First-principles data

With DFT-PBEsol, we obtain for a (100) film of BiSn (about 9 Å thick, with Pb for the outermost Sn) a work function φ of 4.07 eV. With DFT-PBEsol, we obtain for a neutral V_N center (site 1 of 4) in alpha-N4Si3 (28-atom cell) a net spin magnetization integrated over the cell of 0.999 Bohr magnetons and a largest on-site spin moment of 0.199 Bohr magnetons. Calculations on Bi5SbSeTe8 (Cm) with PBE+D3(BJ) yield a heat of formation of -0.23 eV per atom. With DFT-PBE, we obtain for a neutral H_i center in Fe2S3 (R-3c) (30-atom cell) a max. displacement of host atoms of 0.219 Å. Calculations on a neutral As_Ga center (site 2 of 2) in AlAs5Ga2In2 (R3m) (40-atom cell) with DFT-PBEsol yield an avg. 1NN radial relaxation around the defect (+ outward, − inward) of 0.086 Å and a max. displacement of host atoms of 0.121 Å. Calculations on a neutral V_Cd center in ordered Cd0.25Zn0.75O (P3m1) (32-atom cell) with PBE+D3(BJ) (remark: doubtful: the moment doesn't fit the electron count, so bands are partly filled on this k-mesh) yield a theoretical largest spacing between adjacent energy levels near the Fermi level of 0.548 eV and a theoretical energy separation between the highest filled and lowest empty states of 0.000 eV. As measured, Cd0.25Zn0.75O (alloy, P63mc) has a band gap of 2.46 eV (film, near-band-edge luminescence). Calculations on L12 Fe3Ni (111) (4.0 Å film) with DFT-PBEsol yield a density of states within about 0.2 eV of the Fermi energy of 1.175 states/eV per atom, an electron spin polarization in an energy window around E_F of -69.16 % and a largest on-site spin moment of 2.624 Bohr magnetons. Calculations on a Se_I center (site 3 of 6) in 6H-CdI2 (P3m1) (16.7% Se) with PBE+D3(BJ) yield a unit cell dimension a of 4.200 Å, a unit-cell edge length c of 19.64 Å, an average bond length at the dopant site (3 nearest neighbors) of 2.737 Å and a ΔV_atom/V_atom of -6.095 %.